DFT results

compound  symmetry  system  lab value  method  remark  static dielectric constant
LiLuSi2O6  R-3  -  -  r2SCAN  -  10.7
BaSrCaB<sub>2</sub>O<sub>6</sub>  Cm  -  -  r2SCAN  -  12.0
Fr2Cu2TiTe4  C222  -  -  r2SCAN  -  9.2
Ba<sub>3</sub>LaY<sub>3</sub>O<sub>9</sub>  R3  -  -  r2SCAN  -  19.4
SrBi<sub>2</sub>HfO<sub>6</sub>  R3  under 4 GPa  -  r²SCAN+D3(BJ)  -  34.4
SrAgSCl  P4/nmm  [001] axis strained uniaxially by +1.2%  -  PBEsol  doubtful  29.4
CsCuSe  Cmcm  [100] axis strained uniaxially by -1.2%  -  PBEsol  -  7.8
Na<sub>2</sub>AcScSe<sub>4</sub>  P2/m  -  -  r2SCAN  -  20.1
Cs<sub>2</sub>CaTe<sub>2</sub>  Ibam  -  -  r2SCAN  -  7.6
RbAuS<sub>2</sub>O<sub>8</sub>  P-1  -  -  r2SCAN  -  6.1
anticotunnite Li<sub>2</sub>O  -  -2.4% (001) biaxial strain  Li2O (Fm-3m): static permittivity 8.06 (by infrared reflectivity, on a single crystal)  r²SCAN+D3(BJ)-ATM  -  10.6
CaZn<sub>2</sub>SO<sub>6</sub>  R-3  -  -  PBEsol  -  12.6
Cs<sub>2</sub>Rb<sub>2</sub>Au<sub>2</sub>AsP  Pm  -  -  PBEsol  doubtful  14.0
Cs<sub>2</sub>OsO<sub>2</sub>F<sub>4</sub>  C2/m  -  -  r2SCAN  -  7.4
Sc<sub>6</sub>YGaO<sub>12</sub>  R-3  -  -  r2SCAN  -  15.2
Li4AgCl5  R-3m  -  -  r²SCAN+D3(BJ)-ATM  -  11.8
alpha-AgGaO<sub>2</sub>  -  -  -  r2SCAN  doubtful  10.6
SrGa<sub>2</sub>Se<sub>2</sub>Te<sub>2</sub>  Cccm  lattice fixed to that of BaGa<sub>2</sub>Se<sub>2</sub>Te<sub>2</sub>  -  r2SCAN  -  13.0
PbB2SnO6  R-3  +1% uniaxial strain along [0001]  -  PBEsol  -  15.2
Sc<sub>2</sub>SbAsO<sub>6</sub>  R3m  -  -  PBEsol  -  11.6
ZnHgO2  C2/c  -4.5% biaxial strain in the (001) plane  -  r2SCAN  doubtful  14.2
K<sub>3</sub>TaS<sub>2</sub>Se<sub>2</sub>  Fmm2  lattice fixed to that of Rb<sub>3</sub>TaS<sub>2</sub>Se<sub>2</sub>  -  r2SCAN  -  9.0
ordered In<sub>0.5</sub>Ga<sub>0.5</sub>F<sub>3</sub>  R-3  -  -  r2SCAN  -  6.0
SnSi<sub>6</sub>C<sub>7</sub>  I-4m2  -  -  PBEsol  doubtful  11.0